First-principles data

## cubic Cs3AlF6 in Fm-3m, +1% uniaxial strain along [111]
MACE-MPA-0 (machine-learned potential) results
V/N: 21.0 Å^3/atom
experimental value: unstrained Cs3AlF6 (Fm-3m): volume 20.26 Å³/atom (diffraction)

## GaIn2N2Sb in P3m1
PET-OMAD-S (machine-learned potential) results
remark: without LO-TO splitting
maximum zone-center phonon frequency (no LO-TO splitting): 545 1/cm

## Hf2Se10Zr3 in C2/m
WC results
remark: doubtful
density of states within about 0.4 eV of the Fermi energy: 0.350 states/eV per atom

## La2TiBiO6 in P4/mmm
GGA-PBE results
maximum atom-resolved spin moment: 0.179 μ_B